DFT results

r2SCANh gives InSbTe3 [R3m, no. 160] a calculated band-gap energy of 0.57 eV.
DD-r2SCANH with spin-orbit coupling predicts that Li2SrSe2 [P-3m1, no. 164] has a calculated band-gap energy of 4.54 eV.
r2SCANh gives Ba7SrNb16O48 [Fmm2, no. 42] a calculated band-gap energy of 3.42 eV.
r2SCANh predicts that Mg16Sn15AsO48 [R3] has a calculated band-gap energy of 1.19 eV.
r2SCANh predicts that Ca15CdGe16O48 [Cm, no. 8] has a calculated band-gap energy of 3.81 eV.
r²SCAN gives Cu16MnFe7Sn8Se32 [I-42m, no. 121] a calculated band-gap energy of 0.33 eV.
In the lab, BeGeN2 (Pmc21) shows a band gap of 4.9 eV (powder, diffuse reflectance). HSE predicts that BeGeN2 [Pmc21] has a calculated band-gap energy of 4.81 eV.
HSE gives RbSbSe2 [P-1, no. 2] a calculated band-gap energy of 2.18 eV.